zincochromite (ZnCr2O4): theory against experiment

Thermal expansion at 300 K: experiment: 7.1 10⁻⁶/K (spinel, mean value); 8.72 10⁻⁶/K (spinel); 7.67 10⁻⁶/K (normal spinel, 298 to 1240 K, high-temperature powder X-ray diffraction) | calculated: r2SCAN+U, fully quasi-harmonic 5.1 10⁻⁶/K; r2SCAN+U, quasi-harmonic to first order 5 10⁻⁶/K; PBEsol, quasi-harmonic to first order 4.2 10⁻⁶/K; r2SCAN, quasi-harmonic to first order 4.8 10⁻⁶/K; a learned potential, quasi-harmonic to first order, on a structure that the potential relaxed and DFT didn't 4.7 10⁻⁶/K; GGA-PBEsol 4.3 10⁻⁶/K; r²SCAN 4.9 10⁻⁶/K
Highest zone-center phonon (calculated without LO-TO splitting): experiment: 688 cm⁻¹ (cubic spinel, single crystal, 300 K, Raman scattering) | calculated: revPBE+D3 665 cm⁻¹; GGA-PBEsol 668 cm⁻¹; GGA-PBE 645 cm⁻¹; vdW-DF-cx 666 cm⁻¹; revTPSS 665 cm⁻¹; PBE0 701 cm⁻¹; vdW-DF2 625 cm⁻¹; HSEsol 715 cm⁻¹; PBE+D3 662 cm⁻¹; r2SCAN+U 687 cm⁻¹; HSE 699 cm⁻¹; B3LYP 682 cm⁻¹; DFT-LDA 692 cm⁻¹; r²SCAN 687 cm⁻¹
Formation energy: experiment: -1550 kJ/mol, or -2.29 eV/atom (formation enthalpy, 298 K, thermochemical tables); -1554 kJ/mol, or -2.3008 eV/atom (formation enthalpy, 298 K); -1548.1 kJ/mol, or -2.2921 eV/atom (formation enthalpy, 298 K) | calculated: r²SCAN -2.278 eV/atom; LAK -2.386 eV/atom; revPBE -1.749 eV/atom; GGA-PBE -1.867 eV/atom; optB88-vdW -2.122 eV/atom; rVV10 -2.054 eV/atom; SCAN -2.344 eV/atom; HSEsol -2.281 eV/atom; PBE0 -2.218 eV/atom; GGA-PBEsol -1.904 eV/atom; optB86b-vdW -2.024 eV/atom; DFT-LDA -2.072 eV/atom; HSE -2.208 eV/atom; vdW-DF2 -2.193 eV/atom